First-principles data

Task: estimate the r2SCAN result for anatase HfO2 (I41/amd, tetragonal).
Answer: theoretical bandgap 5.03 eV
In the lab, HfO2 (monoclinic, P21/c) shows a band gap of 5.54 eV (single crystal, optical measurement quoted from earlier work).

Task: estimate the LDA result for Li4TeSeO6 (P1, triclinic) (superlattice, 2/2 stacking).
Answer: cell volume per atom 11.3 Å^3/atom

Task: estimate the PBEsol result for ordered Ta0.5Nb0.5C (P321, trigonal).
Answer: ΔEf -0.13 eV per atom

Task: estimate the WC result for ScGaO3 (P63/mmc).
Answer: cell volume per atom 11.2 Å^3/atom

Task: estimate the rev-vdW-DF2 result for a sheet of CoO2 (two layers, parallel, O over a deeper O).
Answer: DOS within ~0.2 eV of EF 0.842 states/eV per atom, spin polarization P close to the Fermi level -56.61 %, highest spin magnetic moment among all atomic sites 0.638 Bohr magnetons and bilayer binding energy 0.338 J/m²

Q: What does LDA give for InBN2 (P3m1, trigonal)?
A: The electron effective mass m* is 0.18 m0.

Q: What does MACE-MPA-0 (machine-learned potential) give for Sc2ZrAs2Se2 (Pmmm)?
A: The ΘD (elastic) is 350.6 K.

Q: What does r2SCAN+rVV10 give for an isolated sheet of WSTe (bilayer, 180° twist, S on top of W) (remark: doubtful)?
A: The electron affinity (EA) is 3.06 eV.

Q: What does BLYP+D3(BJ) give for a sheet of In2SeS (two layers, turned 180°, S over In) (remark: doubtful)?
A: The valence band maximum below the vacuum level is 5.41 eV.

Task: estimate the revPBE result for PdPt (P4/mmm, tetragonal) (superlattice, 3/3 stacking).
Answer: cell volume per atom 15.7 Å^3/atom

Task: estimate the SevenNet-l3i5 (machine-learned potential) result for Hf3Zr3O2 (P312) (2 + 2 superlattice).
Answer: GH 46.63 GPa, Hill-averaged Young's modulus 126.0 GPa, Poisson's ratio νH in the Hill approximation 0.352, polycrystalline P-wave velocity 4.569 km s⁻¹, transverse elastic wave velocity in the polycrystal 2.185 km s⁻¹ and ΘD (elastic) 279.8 K

Task: estimate the LDA result for ordered AlAs0.5P0.5 (R3m, rhombohedral).
Answer: cell volume per atom 21.3 Å^3/atom

Task: estimate the PBEsol result for FeHgSb2 (P-3m1, trigonal).
Answer: ΔEf 0.09 eV per atom

Q: What does HSE06 give for MnPtTeSe (Pmma, orthorhombic) (superlattice, 1/1 stacking) (remark: not the ground state)?
A: The net magnetic moment μ is 1.10 μ_B/atom.

Q: What does HSE06@PBE give for CsLaHfZrO6 (Cm, monoclinic) (superlattice, 1/1 stacking)?
A: The theoretical bandgap is 5.13 eV.

Task: estimate the vdW-DF2 result for HfMgZn4 (Pmma, orthorhombic) (superlattice, 2/2 stacking).
Answer: DOS within ~0.4 eV of EF 0.497 states/eV per atom